DFT results

Within PBE, B2 TiRu (Pm-3m) (-1.6% equibiaxial strain in (110)) (remark: without LO-TO splitting) is found to have a highest phonon wavenumber at q = 0 (without LO–TO splitting) of 235 cm⁻¹. Within PBEsol, zincblende SiGe (F-43m) (at a pressure of 4 GPa) (remark: without LO-TO splitting) is found to have a highest phonon wavenumber at q = 0 (without LO–TO splitting) of 428 cm⁻¹. As measured, Si0.5Ge0.5 (diamond-type random alloy, Fd-3m) has a highest zone-centre phonon of 490 cm⁻¹ (film, 300 K, Raman scattering). A 2D sheet of BSb was studied in PET-OMat-S+D3(BJ) (machine-learned potential) (remark: without LO-TO splitting), where its highest phonon wavenumber at q = 0 (without LO–TO splitting) equals 703 cm⁻¹. Mg2SSe (Pmn21) was studied in PBEsol (remark: without LO-TO splitting), where its highest phonon wavenumber at q = 0 (without LO–TO splitting) equals 341 cm⁻¹.